We ran GFN1-xTB (tight binding) on Cu ([110] axis strained uniaxially by +2%) and found that its average volume per atom is 14.0 Å^3/atom. In experiments on unstrained Cu (Fm-3m), the volume is 11.81 Å³/atom (diffraction).

When MgHf3N (Pm-3m) is calculated with vdW-DF, the average volume per atom is 18.3 Å^3/atom.

We ran DFT (r2SCAN) on CaPdSn (P4/nmm) and found that its average volume per atom is 24.5 Å^3/atom.

When InGaB2N4 (I-42m) (-1.6% uniaxial strain along [001]) is calculated with DFT (PBEsol), the average volume per atom is 9.1 Å^3/atom.

We ran PET-OMAD-S (machine-learned potential) on 2H delafossite AgAlO2 and found that its average volume per atom is 11.0 Å^3/atom. When AgAlO2 (P63/mmc) is measured, the volume is 11.09 Å³/atom (diffraction).

When AlTi (Cmme) is calculated with DFT-LDA, the average volume per atom is 15.7 Å^3/atom.

We ran DFT (PBEsol) on Hf2N2O (I4/mmm) and found that its average volume per atom is 17.0 Å^3/atom.

When SrSiN2 (I-42d) is calculated with hybrid DFT (HSE06), the average volume per atom is 13.1 Å^3/atom. Experimentally, SrSiN2 (P21/c) has a volume of 13.71 Å³/atom (150 K, diffraction).